{"compound": "La₂AlSi₂", "space_group": "Immm", "method": "DFT-PBEsol", "Debye characteristic temperature from elastic data [K]": 352.5}
{"compound": "CrPt₅", "space_group": "P4/mmm", "method": "PBEsol+SOC", "magnetization M [μB/atom]": 0.07}
{"compound": "Li₂BaCd₂Ge₂", "space_group": "R-3m", "method": "CHGNet 0.3.0 (machine-learned potential)", "cell volume per atom [A^3/atom]": 23.7}
{"compound": "Cs₂BiSbO₄", "space_group": "C2", "method": "MACE-MPA-0+D3(BJ) (machine-learned potential)", "remark": "doubtful: it relaxed to a cell whose proportions differ from the given one's by over 8%", "modulus of rigidity (Hill average) [GPa]": 12.83, "VRH-averaged elastic modulus E [GPa]": 32.87, "Voigt-Reuss-Hill Poisson ratio ν_VRH": 0.281, "isotropic aggregate V_P [km s⁻¹]": 2.694, "transverse elastic wave velocity in the polycrystal [km s⁻¹]": 1.488, "Debye characteristic temperature from elastic data [K]": 171.9}
{"compound": "strontium metaborate", "space_group": "Cccm", "system": "keeping the CaB₂O₄ lattice", "method": "DFT-PBEsol", "electron effective mass [m0]": 0.88}
{"compound": "MgCoGaO₄", "space_group": "Imma", "method": "DFT-PBEsol", "remark": "doubtful: the gap is so narrow that the bands may be inverted", "harmonic average of the effective mass of holes over crystal directions [m0]": 2.739}
{"compound": "Ru₃Ir", "space_group": "P3m1", "system": "-1.2% (0001) biaxial strain", "method": "PET-OMAD-S (machine-learned potential)", "E(ε) − E(0) [meV per atom]": 8.492, "average in-plane normal stress (+ tensile, − compressive) [GPa]": -8.547}
{"compound": "InGa₆As₃Sb₄", "space_group": "R3m", "system": "-1% (0001) biaxial strain", "method": "DFT-PBEsol", "E(ε) − E(0) [meV per atom]": 2.223, "average in-plane normal stress (+ tensile, − compressive) [GPa]": -1.242}
{"compound": "zinc indium selenide", "space_group": "R3m", "system": "+3% (0001) biaxial strain", "method": "revPBE0", "calculated E_g (direct) [eV]": 1.329, "measured": "unstrained ZnIn2Se4 (alloy, I-42m): smallest direct gap = 1.82 eV"}
{"compound": "hexagonal InGaO₃", "space_group": "P6₃/mmc", "system": "under +0.75% shear between [1-100] and [0001]", "method": "SOGGA", "calculated energy gap [eV]": 1.51, "measured": "unstrained InGaO3 (β-Ga2O3 type, C2/m): band gap = 3.3 eV (approximate)"}
{"compound": "ruthenium tetroxide", "space_group": "C2/c", "system": "-1% (001) biaxial strain", "method": "BEEF-vdW", "electron effective mass [m0]": 2.92}
{"compound": "Ru₂Sb₃", "space_group": "R-3c", "method": "MACE-MPA-0 (machine-learned potential)", "remark": "without LO-TO splitting", "highest optical phonon frequency at Γ [cm⁻¹]": 196}
{"compound": "NaBa₄Ta₃O₁₂", "space_group": "Im-3m", "method": "DFT-PBEsol", "remark": "doubtful", "harmonic average of the effective mass of holes over crystal directions [m0]": 3.296}
{"compound": "cubic SrMn₇O₁₂", "system": "-1% (001) biaxial strain", "method": "DFT-r2SCAN", "remark": "doubtful: two programs disagree under PBEsol", "electron spin polarization in an energy window around E_F [%]": 99.94}
{"compound": "Zr4Si2CN", "space_group": "P-3m1", "system": "on the lattice of Ti4Si2CN", "method": "DFT (LDA)", "average DOS within approximately ±0.2 eV of the Fermi level [states/eV per atom]": 0.298}
{"compound": "MgCdNi₄Ga₂", "space_group": "Cmmm", "system": "keeping the MgCdPt₄Ga₂ lattice", "method": "DFT-HSE06", "calculated energy gap [eV]": 0.00}
{"compound": "Cu2ZnGeSe4", "space_group": "Pmn21", "system": "+1.6% biaxial strain in the (100) plane", "method": "DFT-PBEsol", "E(ε) − E(0) [meV per atom]": 3.960, "average in-plane normal stress (+ tensile, − compressive) [GPa]": 1.907}
{"compound": "YInPbCl₆", "space_group": "P312", "method": "DFT-r2SCAN", "harmonic average of the effective mass of holes over crystal directions [m0]": 1.922}
{"compound": "YPd₅Al₄", "space_group": "P4/mmm", "system": "ε_[100] = +0.75%, uniaxial", "method": "DFT-PBEsol", "remark": "doubtful: the k-mesh, or the interpolation on it, may be too coarse", "E(ε) − E(0) [meV per atom]": 0.334, "longitudinal stress in uniaxial tension (+) or compression (−) [GPa]": 0.798}
{"compound": "C10H12N2O8Se2", "space_group": "P-1", "system": "on the lattice of C10H12N2O8S2", "method": "DFT (LDA)", "calculated energy gap [eV]": 3.52}
{"compound": "MnCo6", "space_group": "C2/m", "method": "DFT-PBEsol", "remark": "doubtful", "average DOS within approximately ±0.2 eV of the Fermi level [states/eV per atom]": 1.436, "electron spin polarization in an energy window around E_F [%]": -29.58, "largest local spin magnetic moment μ_spin [μ_B]": 1.584}
{"compound": "WS2", "system": "sheet, -0.5% biaxial strain in its plane", "method": "DFT-HSE06", "calculated energy gap [eV]": 2.32}
{"compound": "TaZnAl2", "space_group": "I4/mmm", "method": "MS2", "average DOS within approximately ±0.2 eV of the Fermi level [states/eV per atom]": 0.393, "average v_F [10⁵ m/s]": 4.907}
{"compound": "Sn2H2Cl4", "space_group": "P21/c", "method": "HSE06+D3(BJ)", "calculated E_g (direct) [eV]": 4.415}
{"compound": "C₂H₅N₃O₃", "space_group": "Cc", "system": "P = 4 GPa", "method": "r2SCAN+D3(BJ)", "remark": "doubtful", "harmonic average of the effective mass of holes over crystal directions [m0]": 2.779}
{"compound": "MgHg₂ZnTe₄", "space_group": "Pmm2", "system": "ε_[001] = -2%, uniaxial", "method": "DFT-HSE06", "cell parameter a [Å]": 4.582, "b [Å]": 9.196, "c [Å]": 6.282, "density [g cm⁻³]": 6.281, "avg. NN distance r_NN [Å]": 2.734, "shortest Te–neighbor distance in the first coordination shell [Å]": 2.661}
{"compound": "V₂Co₃NiSi₆", "space_group": "R3m", "method": "MACE-MPA-0 (machine-learned potential)", "formation energy per atom [eV per atom]": -0.34}
{"compound": "CdAg₅Zn₂", "space_group": "I4/mmm", "method": "LDA (VWN)", "remark": "doubtful", "average DOS within approximately ±0.2 eV of the Fermi level [states/eV per atom]": 0.301}
{"compound": "Ti4MoGeSi2", "space_group": "Imm2", "system": "+2.4% biaxial strain in the (001) plane", "method": "DFT-r2SCAN", "cell parameter a [Å]": 3.768, "b [Å]": 4.363, "c [Å]": 14.96, "density [g cm⁻³]": 5.621, "avg. NN distance r_NN [Å]": 2.645, "shortest Si–neighbor distance in the first coordination shell [Å]": 2.643}
{"compound": "ScInGaAlS₆", "space_group": "R3", "method": "DFT-r2SCAN", "lowest optical-branch frequency at the BZ center (negative for an imaginary mode) [cm⁻¹]": 76.17}
{"compound": "RbTe", "space_group": "P-62m", "system": "at 0.5 GPa", "method": "DFT-r2SCAN", "harmonic average of the effective mass of holes over crystal directions [m0]": 1.324}
{"compound": "TaMnNi₅Rh", "space_group": "Pmmm", "system": "uniaxially strained by +1.6% along [010], zero transverse strain", "method": "DFT (LDA)", "average DOS within approximately ±0.2 eV of the Fermi level [states/eV per atom]": 0.820, "electron spin polarization in an energy window around E_F [%]": 11.62, "largest local spin magnetic moment μ_spin [μ_B]": 3.237}